DFT results

orthorhombic Mo2VReS8 (No. 25) | DFT-LDA | mean atomic volume: 16.2 Å³ per atom
hexagonal YHf2Zr (No. 187), at 0.5 GPa | LAK | mean atomic volume: 25.8 Å³ per atom
monoclinic GeSiO4 (No. 12), at 3 GPa | GGA-PBEsol | hole eff. mass (directional harmonic avg.): 1.247 mₑ
galena (PbS) (Fm-3m), at 6 GPa | rSCAN | mean atomic volume: 24.3 Å³ per atom [experiment: PbS (Fm-3m) at ambient pressure: volume 25.98 Å³/atom (200 K, diffraction)]
cubic Na2Cd3Te4 (No. 215) | PBE+D3(BJ) | lowest zone-centre optic mode frequency (negative when imaginary): 25.56 cm⁻¹
rutile tin dioxide, +3% biaxial strain in the (001) plane | PBE+D3 | energy relative to the unstrained structure: 17.01 meV per atom | mean biaxial stress (tension positive): 6.755 GPa
trigonal MgZnO2 (No. 156), -1.6% uniaxial strain along [0001] | GW (G₀W₀@PBE) | calculated band gap E_g: 3.45 eV [experiment: Mg0.5Zn0.5O (alloy): band gap 4.5 eV (film)]
BaPb3 (R-3m), -1.5% biaxial strain in the (0001) plane | GGA-PBEsol | calculated band gap E_g: 0.00 eV [experiment: unstrained BaPb3 (R-3m): band gap 0 eV (a metal, no gap)]
rocksalt germanium selenide (No. 225) | r²SCAN | mean atomic volume: 22.1 Å³ per atom [experiment: GeSe (Pnma): volume 22.57 Å³/atom (diffraction)]
rhombohedral sodium niobate (NaNbO3) (No. 160), -1.5% biaxial strain in the (0001) plane | PBE+D3(BJ)-ATM+SOC | mean atomic volume: 12.3 Å³ per atom [experiment: unstrained NaNbO3 (Pbcm): volume 11.92 Å³/atom (diffraction)]
trigonal Zn2SeTe (No. 156) | GGA-PBEsol | hole eff. mass (directional harmonic avg.): 0.210 mₑ | Voigt–Reuss–Hill shear modulus: 25.46 GPa | E_VRH: 66.46 GPa | C11: 92.66 GPa | C12: 42.15 GPa
tetragonal SrCaCu2O4 (No. 123), -3% biaxial strain in the (110) plane | GGA-PBE | density of states N(E) averaged over approximately E_F ± 0.2 eV: 0.177 states/eV per atom
hexagonal Mg4Ga2O7 (No. 194) | PET-OMat-S (machine-learned potential) | mean atomic volume: 11.6 Å³ per atom
Ga4PAs3 (R3m) | GGA-PBEsol | mean atomic volume: 22.0 Å³ per atom
Sr3Sn2O7 (I4/mmm) | GGA-PBEsol | hole eff. mass (directional harmonic avg.): 1.261 mₑ
CrMoN2 (P-3m1) | GGA-PBE (remark: doubtful) | lowest zone-centre optic mode frequency (negative when imaginary): 171.3 cm⁻¹
tetragonal BaSnZr2O6 (No. 123) | B3LYP | calculated direct band gap: 4.672 eV
WMoO6 (Fm-3m), +3% biaxial strain in the (001) plane | PW91 | mean atomic volume: 14.9 Å³ per atom
orthorhombic W2Re (No. 69) | DFT-LDA | density of states N(E) averaged over approximately E_F ± 0.2 eV: 0.760 states/eV per atom | mean magnitude of the group velocity on the Fermi surface: 6.760 10⁵ m/s
monoclinic Ba5Fe4CO13 (No. 6) | PBE+U | highest spin magnetic moment among all atomic sites: 4.220 Bohr magnetons
monoclinic AgCu4 (No. 12), -1% biaxial strain in the (100) plane | MACE-MPA-0 (machine-learned potential) | mean atomic volume: 13.2 Å³ per atom
hexagonal TaNb4C5 (No. 187) | optB88-vdW | density of states N(E) averaged over approximately E_F ± 0.2 eV: 0.796 states/eV per atom
cubic In4PN3 (No. 215) | MACE-MPA-0 (machine-learned potential) | mean atomic volume: 18.0 Å³ per atom
hexagonal W6CdSiSe6 (No. 174) | PET-OMat-S (machine-learned potential) | lowest zone-centre optic mode frequency (negative when imaginary): -69.92 cm⁻¹
trigonal Cd2SSe (No. 156), P3m1 order with 38% unlike pairs | PET-MAD-S 1.6 (machine-learned potential) | formation energy: -0.79 eV per atom
lautite (CuAsS), -0.5% biaxial strain in the (010) plane | DFT-LDA | density of states N(E) averaged over approximately E_F ± 0.4 eV: 0.110 states/eV per atom | energy relative to the unstrained structure: 0.506 meV per atom | mean biaxial stress (tension positive): -0.719 GPa
rhombohedral zirconium monobromide (ZrBr) (No. 166) | PBE+D3(BJ) | mean atomic volume: 24.5 Å³ per atom [experiment: volume 24.86 Å³/atom (diffraction)]
Heusler MnFe2Ge | GGA-PBEsol | calculated band gap E_g: 0.00 eV
trigonal InBN2 (No. 156) | MACE-MPA-0 (machine-learned potential) | formation energy: 0.16 eV per atom
rhombohedral Cr3Pd5Pb2 (No. 166) | GGA-PBE | highest spin magnetic moment among all atomic sites: 3.610 Bohr magnetons
3R-tungsten disulfide (No. 160), -2.25% biaxial strain in the (0001) plane | PBE+D3(BJ) | strain along the (0001) plane normal: 1.142 %
AuCu I, -1% biaxial strain in the (001) plane | GGA-PBEsol | lowest zone-centre optic mode frequency (negative when imaginary): 139.0 cm⁻¹